Simulation summary

formula	space group	case	experiment	functional	remark	result
FeN$_{4}$	P$\bar{1}$, #2	As substituting for N (3-fold site), 1 out of 28	-	HISS	-	M$_{tot}$ per cell 0.000 Bohr magnetons; highest spin magnetic moment among all atomic sites 0.261 Bohr magnetons
(010) SrCaAg surface	C2/m, #12	8.7 Å thick layer	-	r2SCAN+D3(BJ)	-	specific surface energy 0.67 J m-2
ZnHf$_{2}$O$_{5}$	Cmcm, #63	-	-	MACE-MPA-0 (machine-learned potential)	-	shear modulus (VRH average) 52.04 GPa; VRH Young's modulus 137.9 GPa; Γ-point frequency of the computational cell's topmost phonon branch 644.1 cm⁻¹; VRH Poisson's ratio 0.326; polycrystalline longitudinal sound velocity 5.152 km s⁻¹; polycrystalline transverse sound velocity 2.620 km s⁻¹
HfAsO$_{4}$F	C2/m, #12	neutral As self-interstitial, 28 atoms per supercell	-	GAM	-	M$_{tot}$ per cell 1 Bohr magnetons; highest spin magnetic moment among all atomic sites 0.229 Bohr magnetons
LaGe$_{5}$	Immm, #71	-	a = 4.029, b = 6.307, c = 9.978 Å (single crystal, single-crystal X-ray diffraction, on the paper's own axes)	DFT-r2SCAN	-	unit-cell parameter a 3.986 Å; b-axis lattice constant 6.330 Å; lattice parameter c 10.07 Å
(100) BaAu surface	Pnma, #62	8.3 Å thick layer	-	MACE-MPA-0 (machine-learned potential)	-	specific surface energy 0.39 J m-2
BaTiAs$_{2}$O$_{8}$	C2/m, #12	Ge substituting for As, 1 out of 8	-	DFT-HSE06	doubtful: two programs disagree under PBEsol	ΔE$_{sub}$ 1.34 eV
Ca2Zn3InGa4	P-4m2	neutral Ga-on-Zn antisite (8-fold site), 30-atom cell, from the pure elements	-	PET-OMAD-S (machine-learned potential)	-	E$_{form}$ 0.00 eV
Rh$_{2}$Pt$_{7}$	P$\bar{3}$1m, #162	-	-	DFT-PBEsol	-	single-crystal elastic constant C33 429.3 GPa; single-crystal elastic constant C44 84.17 GPa; VRH Poisson's ratio 0.360; polycrystalline longitudinal sound velocity 4.557 km s⁻¹; polycrystalline transverse sound velocity 2.129 km s⁻¹; θ$_{D}$^el 291.4 K
Ba$_{2}$SiSSe$_{3}$	P2$_{1}$/m, #11	P substituting for Se (site 1 of 2), x_P = 16.7%	-	DFT-r2SCAN	-	M$_{tot}$ per cell 1 Bohr magnetons; highest spin magnetic moment among all atomic sites 0.402 Bohr magnetons
(110) CaMgAgGa surface	F$\bar{4}$3m, #216	12.2 Å thick layer	-	vdW-DF3-opt2	doubtful: it includes the strain energy of another functional's geometry	specific surface energy 0.84 J m-2
CoPtNi3Al3	P4mm	(110) surface, 8.0 Å film	-	PET-OMat-S (machine-learned potential)	-	specific surface energy 1.76 J m-2
La$_{2}$AlSi	P2$_{1}$/m, #11	-	-	DFT-PBEsol	-	V/N 26.4 Å3/atom
Fr2Ga3	Fmmm	-	-	r2SCAN0+SOC	-	calculated largest eigenvalue gap in the neighborhood of the Fermi level 0.838 eV; calculated energy gap between occupied and unoccupied states 0.838 eV
HfNb$_{2}$CN$_{2}$	I4mm, #107	F substituting for C, 1 out of 5	-	DFT-PBEsol	-	mean density of states in a window of roughly ±0.4 eV centred on E$_{F}$ 0.376 states/eV per atom
LaNi4Ge2	I4/mcm	-	-	DFT-HSE06	-	mean density of states in a window of roughly ±0.4 eV centred on E$_{F}$ 0.448 states/eV per atom
HfSn3O8	Immm	neutral Sn vacancy (site 2 of 2), 24-atom cell	-	DFT-HSE06	-	calculated energy gap between occupied and unoccupied states 1.426 eV; M$_{tot}$ per cell 4 Bohr magnetons; highest spin magnetic moment among all atomic sites 1.021 Bohr magnetons
(100) Cd$_{2}$Zn$_{3}$S$_{4}$Se surface	Imm2, #44	3.9 Å thick layer	-	DFT-PBEsol	-	specific surface energy 0.37 J m-2
CdZn$_{5}$SSe$_{5}$	P3m1, #156	neutral Zn-site vacancy (site 5 of 5), 36 atoms per supercell	-	r2SCAN+D3(BJ)	doubtful: the moment doesn't fit the electron count, so bands are partly filled on this k-mesh	M$_{tot}$ per cell 0.618 Bohr magnetons; highest spin magnetic moment among all atomic sites 0.078 Bohr magnetons
FePd2Ni5	I4/mmm	(100) surface, 5.5 Å film	-	DFT-HSE06	-	E$_{vac}$ − E$_{F}$ 4.59 eV
Ti2Pd2Ag	P4/mbm	-	-	EAM (force field)	-	lowest ω$_{opt}$(Γ) (< 0 if imaginary) -67.96 cm⁻¹
2H-NbSe$_{2}$	P6$_{3}$/mmc, #194	Cl substituting for Se, 1 out of 16	-	HSE06+D3(BJ)	doubtful: the cells may differ in a second way, such as a distortion that only some of them made, so their differences needn't come from the stated change	mean density of states in a window of roughly ±0.4 eV centred on E$_{F}$ 0.433 states/eV per atom
Sn$_{2}$OF$_{5}$	C2/m, #12	P substituting for O, 1 out of 4	-	AM05	-	M$_{tot}$ per cell 1 Bohr magnetons; highest spin magnetic moment among all atomic sites 0.722 Bohr magnetons
L11 PtCu	-	Ge substituting for Pt, 1 out of 16	-	DFT-HSE06	doubtful	ΔE$_{sub}$ 0.19 eV
Al	I4/mmm, #139	substitutional Bi, 1 out of 36	-	BEEF-vdW	-	mean density of states in a window of roughly ±0.4 eV centred on E$_{F}$ 0.402 states/eV per atom
BaPd$_{4}$Bi$_{2}$	P4$_{2}$/mnm, #136	Sn substituting for Bi, 1 out of 8	-	DFT-HSE06	-	mean density of states in a window of roughly ±0.4 eV centred on E$_{F}$ 0.422 states/eV per atom
BaCuTeO$_{6}$	P312, #149	-	-	SevenNet-0 (machine-learned potential)	-	V/N 15.3 Å3/atom
(10$\bar{1}$0) Y$_{3}$Pd$_{2}$Sn$_{3}$ surface	P$\bar{6}$2m, #189	13.1 Å thick layer	-	DFT-r2SCAN	-	E$_{vac}$ − E$_{F}$ 3.61 eV
Ag$_{2}$Cu	P$\bar{3}$m1, #164	-	-	DFT-HSE06	-	mean density of states in a window of roughly ±0.4 eV centred on E$_{F}$ 0.229 states/eV per atom
PdAuSn6Sb2	-	(100) film, about 12 Å thick (on the ordered crystal's own axes), with Pb for the outermost Sn	-	DFT-HSE06	-	E$_{vac}$ − E$_{F}$ 3.73 eV
Rb	-	(001) film, about 11 Å thick	-	DFT-r2SCAN	-	E$_{vac}$ − E$_{F}$ 2.13 eV
C15 ZrCr2	Fd-3m	-	-	WC	-	mean density of states in a window of roughly ±0.4 eV centred on E$_{F}$ 0.883 states/eV per atom